Simulation summary

## L21 YCu2In
PBE+U results
cell volume per atom: 18.4 Å^3/atom
expt.: volume 17.98 Å³/atom (diffraction)

## In2GaAs2Sb in Imm2, orthorhombic, -0.75% (001) biaxial strain
DFT-PBE results
cell volume per atom: 29.6 Å^3/atom

## MnFePd2 in I-4m2, tetragonal
DFT-PBEsol results
remark: not the ground state
cell volume per atom: 13.8 Å^3/atom

## ordered In0.25Ga0.75S in P3m1, trigonal
PBE+D3(BJ) results
cell volume per atom: 22.6 Å^3/atom

## Pb2CGe in Pmn21, orthorhombic
revTPSS results
cell volume per atom: 25.0 Å^3/atom

## K2NiF4-type Ca2GeO4, under an applied pressure of 10 GPa
DFT (r2SCAN) results
cell volume per atom: 11.0 Å^3/atom
expt.: Ca2GeO4 (Pnma) at ambient pressure: volume 14.46 Å³/atom (295 K, diffraction)

## AuGaTe2 in R-3m, rhombohedral
DFT-PBEsol results
cell volume per atom: 23.6 Å^3/atom

## RuCo2NiSi8 in C2/m, monoclinic, under an applied pressure of 9 GPa
DFT-PBE results
cell volume per atom: 12.9 Å^3/atom